Within r2SCAN meta-GGA, AlN in Fm-3m (+1.5% uniaxial strain along [001]) is found to have a volume per atom of 8.3 Å³/atom. When unstrained AlN (P63mc) is measured, the volume is 10.43 Å³/atom (diffraction). tetragonal MnLaNP in P4/nmm, tetragonal (nonmagnetic calculation) was studied in HSE06 hybrid DFT, where its volume per atom equals 14.5 Å³/atom. L12 SnNi3 (uniaxially strained by -1.2% along [001]) was studied in MS-B86bl, where its volume per atom equals 12.5 Å³/atom. When unstrained SnNi3 (Pm-3m) is measured, the volume is 13.03 Å³/atom (diffraction). triclinic Pt3PdSi4 in P-1, triclinic (uniaxially strained by -3% along [100]) was studied in DFT (PBEsol), where its volume per atom equals 14.6 Å³/atom. orthorhombic Nb3W2Ta3 in Imm2, orthorhombic was studied in PET-OMat-S (machine-learned potential), where its volume per atom equals 17.7 Å³/atom. orthorhombic CoMnV6 in Cmmm, orthorhombic ((010) plane strained biaxially by +0.75%) was studied in HSE06 hybrid DFT, where its volume per atom equals 12.2 Å³/atom. monoclinic Al15La3Ge5O37 in Cc, monoclinic was studied in r2SCAN meta-GGA (remark: doubtful: the cell isn't fully relaxed), where its volume per atom equals 10.3 Å³/atom. BaSrCaLaTe4 in P2/m was studied in HISS, where its volume per atom equals 36.3 Å³/atom. Within SevenNet-0 (machine-learned potential), HfAg8 in I4/mmm is found to have a volume per atom of 18.3 Å³/atom. tetragonal CoRh4Ti5 in P4/mmm, tetragonal was studied in DFT (PBEsol), where its volume per atom equals 14.0 Å³/atom. Within MACE-MPA-0 (machine-learned potential), NbFeBC in P4/nmm is found to have a volume per atom of 10.1 Å³/atom. tetragonal Sn2In2Ag3 in I4mm, tetragonal ((001) plane strained biaxially by -1%) was studied in PET-OMat-S (machine-learned potential), where its volume per atom equals 23.0 Å³/atom. Within MS-B86bl, trigonal AlNiCo in P3m1, trigonal (remark: doubtful) is found to have a volume per atom of 12.2 Å³/atom. trigonal Pd2MoTi3 in P-3m1, trigonal (under 8 GPa pressure) was studied in DFT (PBEsol), where its volume per atom equals 14.5 Å³/atom. hexagonal Pt5Lu in P6/mmm, hexagonal was studied in vdW-DF-cx, where its volume per atom equals 17.7 Å³/atom. Within r2SCAN meta-GGA, tetragonal TaFePb2O6 in P4/mmm, tetragonal (remark: not the ground state) is found to have a volume per atom of 12.9 Å³/atom. orthorhombic Cd7MgSeTe7 in Pmm2, orthorhombic was studied in SevenNet-0 (machine-learned potential), where its volume per atom equals 35.2 Å³/atom. Within HSE06 hybrid DFT, orthorhombic CoMn in Pnma, orthorhombic is found to have a volume per atom of 9.9 Å³/atom. Within DFT-LDA, cubic ZnCa in Pm-3m, cubic is found to have a volume per atom of 22.1 Å³/atom. tetragonal GaIn4Sb5 in I-4, tetragonal was studied in DFT (PBEsol), where its volume per atom equals 33.3 Å³/atom. cubic Ir2Nb in Fd-3m, cubic was studied in HSE06 hybrid DFT, where its volume per atom equals 15.7 Å³/atom. trigonal VSn2Al3Ca3O14 in P321, trigonal was studied in DFT (PBEsol), where its volume per atom equals 12.3 Å³/atom. cubic HgKBr3 in Pm-3m, cubic was studied in vdW-DF3-opt2, where its volume per atom equals 34.0 Å³/atom. Within DFT (PBEsol), trigonal Hg2PbSeTe2 in P3m1, trigonal is found to have a volume per atom of 35.7 Å³/atom.